Calculated properties

Formula	Symmetry	Case	Functional	Remark	Result	measured
CdSbO2F	P21/m	sheet, 1 layer	HSE06+D3	-	calculated smallest direct gap 3.604 eV	-
RuRhNi2	I-4m2	(100) surface, 3.6 Å film	GGA-PBEsol	-	work function 5.16 eV	-
cesium lead bismuth chloride CsPbBiCl$_6$	P312, No. 149	(11-20) slab, 11.0 Å thick layer	PBEsol+D3(BJ)	-	calculated smallest direct gap 3.223 eV	-
Au7Ag2	P-31m	neutral Au vacancy (next to 2 Ag and 10 Au), 27-atom cell	HSE	doubtful	density of states within about 0.4 eV of the Fermi level 0.289 states/eV per atom	-
Y$_4$ZnPdAu$_2$Al$_8$	Cm, No. 8	-	PET-MAD-S 1.6 (machine-learned potential)	-	formation energy -0.70 eV/atom	-
rubidium sodium mercury fluoride Rb$_2$NaHgF$_6$	Fm-3m, No. 225	-	GGA-PBEsol	-	density of states within about 0.4 eV of the Fermi level 0.501 states/eV per atom	-
yttrium zinc germanide YZn$_2$Ge$_2$	Cmcm, No. 63	-	r²SCAN	-	formation energy -0.41 eV/atom	-
Ca-Au-Bi compound CaAuBi$_2$	P4/nmm, No. 129	neutral bismuth on the gold site (Bi$_{\mathrm{Au}}$), 32 atoms per supercell, pure elements as reference	GGA-PBEsol	-	formation energy 0.82 eV	-
gold copper gallium telluride AuCu$_2$GaTe$_4$	I-42m, No. 121	neutral tellurium vacancy (V$_{\mathrm{Te}}$), 32-site supercell	HSE	-	density of states within about 0.4 eV of the Fermi level 0.423 states/eV per atom	-
Hf$_3$Zr$_2$MnGaSb$_2$	Amm2, No. 38	-	PET-OMat-S (machine-learned potential)	-	shear modulus (Hill average) 44.85 GPa; Young's modulus (Hill average) 117.5 GPa; highest zone-centre vibration of the computed cell 273.8 cm⁻¹; Poisson's ratio (Hill average) 0.309; longitudinal speed of sound in a polycrystal 4.157 km/s; transverse speed of sound in a polycrystal 2.183 km/s	-
CsH2N	P21/m	-	PBEsol+D3(BJ)	doubtful: it includes the strain energy of another functional's geometry	formation energy -0.45 eV/atom	CsH2N (P4/nmm): formation enthalpy = -118.4 kJ/mol (powder, 298.15 K, National Bureau of Standards selected thermochemical value)
scandium palladium silicide Sc$_2$PdSi$_2$	P4/mbm, No. 127	-	TM	-	calculated band gap 0.00 eV	-